Calculated properties

| Compound | Symmetry | System | Theory | Remark | Result | measured |
|---|---|---|---|---|---|---|
| Ti6NbMoC4 | R3m | - | HSE03+SOC | - | calculated VBM–CBM gap 0.00 eV | - |
| Cr2Mn | Cmcm | - | PBEsol | - | lowest Γ-point phonon frequency excluding acoustic modes (imaginary reported as negative) 129.3 cm⁻¹ | - |
| cassiterite (tin dioxide) | - | under biaxial strain of -3.6% in the (100) plane | HSE06 | - | calculated VBM–CBM gap 3.45 eV | SnO2 (P42/mnm): band gap 3.5 eV (n-type electrode) |
| LiTiPdGa | F-43m | - | PBEsol | - | cell volume per atom 13.9 Å^3/atom | - |
| WRh | Pmma | under biaxial strain of +1.2% in the (010) plane | PBEsol | without LO-TO splitting | ω_max(Γ) 209 cm⁻¹ | - |
| Ga4PN2Sb | Pm | - | LDA | doubtful: it relaxed to a cell whose proportions differ from the given one's by over 8% | cell volume per atom 15.9 Å^3/atom | - |
| Cd4S3O | P-43m | - | r2SCAN+rVV10 | - | reciprocal of the direction-averaged inverse hole effective mass 0.285 m_0 | - |
| indium niobate | F-43m | - | r2SCAN | - | cell volume per atom 29.5 Å^3/atom | InNbO4 (P2/c): volume 11.96 Å³/atom (diffraction) |
| Lu4SnC2Sb | P-6m2 | - | PBEsol | without LO-TO splitting | ω_max(Γ) 506 cm⁻¹ | - |
| ordered Sr0.5Ca0.5NiAgSi2 | C222 | - | MACE-MPA-0 (machine-learned potential) | - | polycrystalline shear wave velocity 2.851 km s⁻¹; Debye characteristic temperature from elastic data 361.1 K | - |
| In3Al2N2As3 | R3m | - | MACE-MPA-0 (machine-learned potential) | - | Voigt–Reuss–Hill shear modulus 27.54 GPa; aggregate Young's modulus Y (VRH) 73.70 GPa; C11 117.9 GPa; C12 54.60 GPa; C13 50.43 GPa; C33 135.9 GPa | - |
| Y2Zn | I4/mcm | - | PBEsol | - | free-carrier plasma energy averaged over all directions 2.692 eV; ab-plane unscreened plasma frequency 2.362 eV; c-axis unscreened plasma energy 3.254 eV; directionally averaged resistivity–mean free path product 14.17 10⁻¹⁶ Ω m²; ρλ figure of merit for basal-plane transport 17.96 10⁻¹⁶ Ω m²; ρ × λ parallel to the c axis 9.958 10⁻¹⁶ Ω m² | - |
| Pb3MgS3Se | R3m | - | r2SCAN | - | cell volume per atom 25.0 Å^3/atom | - |
| AlPbO3 | P-31m | - | r2SCAN | - | lowest Γ-point phonon frequency excluding acoustic modes (imaginary reported as negative) 79.70 cm⁻¹ | - |
| Ti2VC2Si | P3m1 | - | PET-MAD-S 1.6 (machine-learned potential) | without LO-TO splitting | ω_max(Γ) 646 cm⁻¹ | - |
| Fe4Ag5 | I4/mmm | - | PBEsol | - | heat of formation 0.29 eV per atom | - |